With MACE-MPA-0 (machine-learned potential), we obtain for Ga substituting for Cu (8-fold site) in Cu2SeTe (space group Pmm2) (1 in 16) (remark: doubtful: it includes the strain energy of another functional's geometry) a ΔE_sub of -0.85 eV.
With PBEsol, we obtain for the (010) FeB-type YNi surface (space group Pnma) (8.2 Å film) an average nearest-neighbor distance of 2.545 Å, a film thickness (nucleus to nucleus) of 6.021 Å and a closest atom–atom distance of 2.350 Å.
With PBEsol, we obtain for the (010) surface of Pt2GeSi (space group P21/m) (5.5 Å film) a γ_surf of 1.52 J m-2.
Calculations on Al5InGa2P2As6 (space group Pm) with RPBE+D3 yield a harmonic mean of the directional hole effective masses of 0.331 m_0.
With PBE+D3(BJ), we obtain for ZnGeS3 (space group R3c) (remark: doubtful: so small a gap may close between the k-points) a calculated band-gap energy of 0.10 eV.
Calculations on a neutral Nb self-interstitial in YScNb2O8 (space group P2) (24-atom cell) with SCAN yield a net magnetic moment of the simulation cell (spin only) of 1 μB and a maximum site-projected spin moment of 0.425 μB.
Calculations on tetragonal Mn2As (space group P4/nmm) with PBE yield an electronic density of states near the Fermi level (within about 0.4 eV) of 0.674 states/eV per atom, a spin polarization ratio near the Fermi energy of -27.79 % and a maximum site-projected spin moment of 3.048 μB. When it is measured, the ordered moment is 3.5 μB (for Mn, neutron powder diffraction).
Calculations on the (010) HfTiVN3 surface (space group Imm2) (4.4 Å film) with r2SCAN yield an electronic density of states near the Fermi level (within about 0.2 eV) of 0.367 states/eV per atom and a spin polarization ratio near the Fermi energy of -41.08 %.